Experimentally, CsAuI4O12 (C2) has a band gap of 2.6 eV. We ran DFT (PBEsol) on CsAuI4O12 [C2] and found that its calculated widest DOS gap near the Fermi level E$_{F}$ is 2.283 eV and its calculated E$_{gap}$ (HOMO-LUMO) is 2.283 eV.
We ran evGW@r2SCAN on ordered AuBr$_{0.5}$I$_{0.5}$ [Cmme] and found that its calculated widest DOS gap near the Fermi level E$_{F}$ is 2.526 eV and its calculated E$_{gap}$ (HOMO-LUMO) is 2.526 eV.
We ran hybrid DFT (HSE06) on a neutral N vacancy (next to 3 Ge and 1 Si) in SnGe4SiN8 [F-43m] (28-atom cell) and found that its calculated widest DOS gap near the Fermi level E$_{F}$ is 0.326 eV and its calculated E$_{gap}$ (HOMO-LUMO) is 0.000 eV.
We ran hybrid DFT (HSE06) on P-site S (S$_{P}$) in BaAs$_{2}$P [C2/m] (1 out of 8) and found that its calculated widest DOS gap near the Fermi level E$_{F}$ is 0.486 eV and its calculated E$_{gap}$ (HOMO-LUMO) is 0.000 eV.
Experiment gives MoSSe (Janus 1H monolayer, P3m1) an optical gap of 1.75 eV (monolayer, 77 K, photoluminescence). We ran TASK on Mo-site Re (Re$_{Mo}$) (next to 3 S and 3 Se) in MoSSe [P3m1] (1 out of 12) and found that its calculated widest DOS gap near the Fermi level E$_{F}$ is 0.432 eV and its calculated E$_{gap}$ (HOMO-LUMO) is 0.000 eV.
When a neutral Rh vacancy (V$_{Rh}$) in RhLi$_{2}$O$_{2}$F [P$\bar{3}$m1] (simulation box of 54 atoms) is calculated with HISS, the calculated widest DOS gap near the Fermi level E$_{F}$ is 2.777 eV, the calculated E$_{gap}$ (HOMO-LUMO) is 1.041 eV, the net spin magnetization integrated over the cell is 3 μ_B and the largest local spin magnetic moment μ$_{spin}$ is 0.259 μ_B.
We ran WC on Sc-site Bi (Bi$_{Sc}$) in Sc$_{4}$C$_{3}$ (scandium carbide) [I$\bar{4}$3d] (1 out of 16) and found that its calculated widest DOS gap near the Fermi level E$_{F}$ is 0.541 eV and its calculated E$_{gap}$ (HOMO-LUMO) is 0.541 eV.
We ran r2SCAN+D3(BJ) on a neutral S vacancy (V$_{S}$) (site 2 of 9) in ordered Hf$_{0.6}$Zr$_{0.4}$S$_{1.8}$Se$_{0.2}$ [P3m1] (simulation box of 45 atoms) (remark: doubtful) and found that its calculated widest DOS gap near the Fermi level E$_{F}$ is 0.305 eV.